With GGA-PBEsol, we obtain for the (100) surface of TaWGe4 (space group Cmmm) (4.7 Å film) a density of electronic states g(E) within roughly 0.2 eV on either side of the Fermi level of 0.774 states/eV per atom.

Calculations on V2MnFe (space group P4/mmm) with GGA-PBEsol yield a density of electronic states g(E) within roughly 0.4 eV on either side of the Fermi level of 0.899 states/eV per atom, a spin polarization P close to the Fermi level of 29.15 % and a largest atomic spin magnetic moment of 0.674 μ_B.

Calculations on the (110) surface of BaWO4 (space group I41/amd) (11.3 Å film) with GGA-PBE yield an electron affinity of 2.42 eV.

With MACE-MPA-0+D3(BJ) (machine-learned potential), we obtain for CdI2-type anhydrous magnesium chloride a cell volume per atom of 22.2 Å³/atom. As measured, it has a volume of 22.68 Å³/atom (diffraction).